According to MACE-MPA-0 (machine-learned potential), Co3Ag3Sn2 (space group R3m, no. 160) (remark: without LO-TO splitting) has a highest-frequency Γ mode without LO–TO splitting of 216 1/cm. At the rVV10 level, CaSe2 (space group I4/mmm, no. 139) ([001] axis strained uniaxially by +3%) shows an E(ε) − E(0) of 2.517 meV per atom and a uniaxial tensile stress (negative in compression) of 0.938 GPa. According to MACE-MPA-0 (machine-learned potential), C49-titanium disilicide (+2% strain along [010], no Poisson relaxation) has an E(ε) − E(0) of 3.752 meV per atom and a uniaxial tensile stress (negative in compression) of 4.127 GPa. According to DFT (PBE), YNi9Ga4 (space group I4/mcm, no. 140) has a lattice parameter along the a axis of 7.975 Å and a unit-cell edge length c of 11.62 Å. According to HSE06 hybrid DFT, Li2GeTeO6 (space group R3, no. 146) has a computed electronic band gap of 3.13 eV. As measured, it has a band gap of 4.65 eV (powder, diffuse reflectance). According to PET-OMAD-S (machine-learned potential), ordered Sn1.5Ge0.5SiN4 (space group Imm2, no. 44) has a G_VRH of 139.2 GPa and a VRH-averaged elastic modulus E of 341.7 GPa. According to DFT (PBEsol), HfSiC2 (space group P63mc, no. 186) (7.5 GPa) (remark: doubtful) has a static k value of 19.0. According to MACE-MPA-0 (machine-learned potential), ordered Ta0.5Nb0.5WCN (space group Pmm2, no. 25) ((001) biaxial strain, ε = +3%) has an E(ε) − E(0) of 39.93 meV per atom and an average in-plane stress (tensile positive) of 19.27 GPa. At the r2SCAN+rVV10 level, Au2In3 (space group C2/m, no. 12) shows a computed electronic band gap of 0.00 eV. According to PET-OMat-S (machine-learned potential), LaHf2Zr (space group Pmm2) (remark: without LO-TO splitting) has a highest-frequency Γ mode without LO–TO splitting of 134 1/cm. According to DFT (PBEsol), rutile molybdenum dioxide (relaxed from P21/c) has a net spin moment of 0.59 μ_B/atom. At the AM05 level, TiMoN2 (space group P3m1, no. 156) (remark: doubtful: it includes the strain energy of another functional's geometry) shows an E_f of -1.25 eV per atom. According to SevenNet-l3i5 (machine-learned potential), Al2GeSiO7 (space group Cm) (remark: without LO-TO splitting) has a highest-frequency Γ mode without LO–TO splitting of 1079 1/cm. At the DFT (PBEsol) level, PdP2 (space group C2/c) (+1.5% biaxial strain in the (001) plane) shows a maximum distance from Pd to its first-shell neighbors of 2.348 Å and a strain perpendicular to the (001) plane of -1.441 %. At the DFT (PBEsol) level, MgZnSe2 (space group P3m1) (-1.6% biaxial strain in the (0001) plane) shows a lowest optical phonon frequency at Γ (imaginary shown as negative) of 49.66 1/cm and an average high-frequency dielectric constant of 5.971. According to DFT (PBEsol), gamma′-Pt3Al has a mean atomic volume of 14.6 Å³/atom.